DFT results

crystal; symmetry; system; theory; remark; result; experiment
hafnium(IV) telluride (HfTe2); P63mc; -; PBEsol; -; "density 8.197 g/cm³; mean distance to the nearest neighbour 2.861 Å; lattice constant a 3.867 Å; lattice constant c 13.57 Å; mean distance from Hf to its 6 nearest neighbours 2.862 Å"; -
La2AlFeO6; Fm-3m; superlattice period 1 + 1; PBEsol; doubtful: the run may have ended in a false, metastable or unconverged electronic or spin state; "density 6.851 g/cm³; mean distance to the nearest neighbour 2.042 Å; lattice constant a 7.622 Å; mean distance from Al to its 6 nearest neighbours 1.871 Å; mean distance from Fe to its 6 nearest neighbours 1.940 Å"; -
YNi2SiGe; P4/nmm; superlattice period 1 + 1; r2SCAN; -; "density 6.721 g/cm³; mean distance to the nearest neighbour 2.473 Å; lattice constant a 3.967 Å; lattice constant c 9.639 Å; mean distance from Ge to its 4 nearest neighbours 2.367 Å; mean distance from Si to its 4 nearest neighbours 2.294 Å"; -
IrCd2Sn2; P4/nbm; superlattice period 2 + 2; PBEsol; -; "density 9.382 g/cm³; mean distance to the nearest neighbour 2.725 Å; lattice constant a 6.359 Å; lattice constant c 11.46 Å; mean distance from Sn to its 9 nearest neighbours 3.107 Å; mean distance from Cd to its 9 nearest neighbours 3.110 Å"; -
InSn; P-6m2; 3 + 3 superlattice; r2SCAN; -; "density 7.222 g/cm³; mean distance from In to its 12 nearest neighbours 3.371 Å; mean distance from Sn to its 12 nearest neighbours 3.355 Å"; -
Ba2Sr3Pt; Immm; -; r2SCAN; -; "density 3.994 g/cm³; mean distance to the nearest neighbour 3.485 Å; lattice constant a 4.481 Å; lattice constant b 6.001 Å; lattice constant c 22.65 Å; mean distance from Pt to its 6 nearest neighbours 3.011 Å"; -
RhPb2; Cmce; -; r2SCAN; -; "density 12.31 g/cm³; mean distance to the nearest neighbour 2.844 Å; lattice constant a 12.88 Å; lattice constant b 6.586 Å; lattice constant c 6.584 Å; mean distance from Pb to its 4 nearest neighbours 2.887 Å"; -
PbSn2S2Te; Cmc21; -; r2SCAN; -; "density 5.564 g/cm³; mean distance to the nearest neighbour 2.735 Å; lattice constant a 18.49 Å; lattice constant b 6.476 Å; lattice constant c 6.343 Å; mean distance from Te to its 6 nearest neighbours 3.180 Å"; -
BaPdAgBi2; P4/nmm; -; r2SCAN; -; "density 9.193 g/cm³; mean distance to the nearest neighbour 2.994 Å; lattice constant a 4.933 Å; lattice constant c 11.43 Å; mean distance from Bi to its 4 nearest neighbours 2.854 Å"; -
Ti2W2Co2CuAg; Pm; 2 + 2 superlattice; PBEsol; -; "density 11.25 g/cm³; mean distance to the nearest neighbour 2.531 Å; lattice constant a 5.934 Å; lattice constant b 3.150 Å; lattice constant c 11.88 Å; β of the conventional cell 90.31 °"; -
defect chalcopyrite mercury gallium sulfide; -; -; PBEsol; -; "density 5.005 g/cm³; mean distance to the nearest neighbour 2.322 Å; lattice constant a 5.511 Å; lattice constant c 10.23 Å; mean distance from Ga to its 4 nearest neighbours 2.287 Å"; density = 5 g/cm³ (defect chalcopyrite), a = 5.507, c = 10.23 Å (defect chalcopyrite, 298 K)
YLuH2ClI3; P3m1; superlattice period 2 + 2; HSE06+D3; -; "density 5.688 g/cm³; mean distance to the nearest neighbour 2.622 Å; lattice constant a 3.887 Å; lattice constant c 30.43 Å; mean distance from Y to its 3 nearest neighbours 2.245 Å; mean distance from Lu to its 3 nearest neighbours 2.244 Å"; -
Ce2IrPtSi2; Imm2; superlattice period 1 + 1; r2SCAN; -; "density 9.771 g/cm³; mean distance to the nearest neighbour 2.635 Å; lattice constant a 4.091 Å; lattice constant b 4.125 Å; lattice constant c 14.58 Å; mean distance from Pt to its 3 nearest neighbours 2.405 Å"; -
Ni6MnBi; Fm-3m; superlattice period 1 + 1; PBEsol; -; "density 10.53 g/cm³; mean distance to the nearest neighbour 2.580 Å; lattice constant a 7.296 Å; mean distance from Bi to its 12 nearest neighbours 2.580 Å; mean distance from Mn to its 12 nearest neighbours 2.580 Å"; -
Mg3ZnSeSTe2; Pmm2; superlattice period 1 + 1; HSE06; -; "density 3.759 g/cm³; mean distance to the nearest neighbour 2.537 Å; lattice constant a 4.276 Å; lattice constant b 8.613 Å; lattice constant c 6.051 Å; mean distance from Se to its 4 nearest neighbours 2.574 Å"; -
EuZnGe; P63/mmc; -; PBEsol; -; "density 7.506 g/cm³; mean distance to the nearest neighbour 2.708 Å; lattice constant a 4.268 Å; lattice constant c 8.131 Å; mean distance from Ge to its 3 nearest neighbours 2.464 Å"; a = 4.37, c = 8.599 Å (hexagonal ZrBeSi-type, single crystal, 300 K, synchrotron single-crystal XRD)
Mg2YLuAu4Zn4; P2/c; superlattice period 2 + 2; r2SCAN; -; "density 10.12 g/cm³; mean distance to the nearest neighbour 2.711 Å; lattice constant a 6.493 Å; lattice constant b 8.936 Å; lattice constant c 7.700 Å; β of the conventional cell 90.04 °"; -
anatase-type zirconium oxide; -; -; HSE06; -; "density 4.782 g/cm³; mean distance to the nearest neighbour 2.069 Å; lattice constant a 4.002 Å; lattice constant c 10.69 Å; mean distance from Zr to its 6 nearest neighbours 2.095 Å"; ZrO2 (phase not stated): density = 6.1 g/cm³ (ceramic, approximate value)
L12 Pt3Ga; Pm-3m; -; r2SCAN; -; "density 18.18 g/cm³; mean distance to the nearest neighbour 2.765 Å; lattice constant a 3.911 Å; mean distance from Ga to its 12 nearest neighbours 2.765 Å"; a = 3.892 Å (γ', AuCu3 type)
FePd5; Cmmm; -; r2SCAN; -; "density 11.13 g/cm³; mean distance to the nearest neighbour 2.695 Å; lattice constant a 3.878 Å; lattice constant b 11.52 Å; lattice constant c 3.925 Å; mean distance from Pd to its 12 nearest neighbours 2.749 Å"; -
NbSeS; P3m1; superlattice period 4 + 4; r2SCAN+D3(BJ); -; "density 5.445 g/cm³; mean distance to the nearest neighbour 2.534 Å; lattice constant a 3.416 Å; lattice constant c 24.62 Å; mean distance from S to its 3 nearest neighbours 2.481 Å; mean distance from Se to its 3 nearest neighbours 2.588 Å"; -
CuAgP2N4; I-4; 1 + 1 superlattice; HSE06; -; "density 5.823 g/cm³; mean distance to the nearest neighbour 1.792 Å; lattice constant a 4.686 Å; lattice constant c 7.517 Å; mean distance from Cu to its 4 nearest neighbours 2.235 Å; mean distance from Ag to its 4 nearest neighbours 2.294 Å"; -
Ca6SnGeO2; Pmma; superlattice period 2 + 2; HSE06; -; "density 3.531 g/cm³; mean distance to the nearest neighbour 2.575 Å; lattice constant a 6.760 Å; lattice constant b 4.778 Å; lattice constant c 13.51 Å; mean distance from Sn to its 12 nearest neighbours 3.399 Å"; -
Ti10VCr; P-62m; superlattice period 2 + 2; r2SCAN; -; "density 4.753 g/cm³; mean distance to the nearest neighbour 2.833 Å; lattice constant a 5.046 Å; lattice constant c 18.43 Å; mean distance from V to its 12 nearest neighbours 2.867 Å; mean distance from Cr to its 12 nearest neighbours 2.879 Å"; -